| Crystal | Space group | Method | Result | expt. |
|---|---|---|---|---|
| chalcopyrite CdSiSb2 (116) surface | - | r2SCAN+rVV10 | surface formation energy 0.65 J m⁻² | - |
| Mg2MnGa3 | Cmcm, orthorhombic | DFT-r2SCAN | B0 63 GPa | - |
| Rb2B2Se7 | C2/c | DFT-r2SCAN | mean atomic volume 28.9 Å³/atom | volume = 27.76 Å³/atom (diffraction) |
| Ta3Mo2Os | Cmmm | DFT-r2SCAN | calculated VBM–CBM gap 0.00 eV | - |
| CaCuF4 | I4/mcm, tetragonal | r2SCAN+U+rVV10 | shear modulus 39 GPa; modulus of elasticity 102 GPa | - |
| K4P2O6·4H2O | P21/c, monoclinic | r2SCAN+rVV10 | mean atomic volume 12.8 Å³/atom | K2PH4O5 (Cc): volume = 12.09 Å³/atom (100 K, diffraction) |
| Ni7(TeO3)6Cl2 | R-3, rhombohedral | r2SCAN+U | calculated VBM–CBM gap 3.34 eV | - |
| chalcopyrite ZnSiP2 | I-42d, tetragonal | DFT-r2SCAN | shear modulus 60 GPa; modulus of elasticity 148 GPa | - |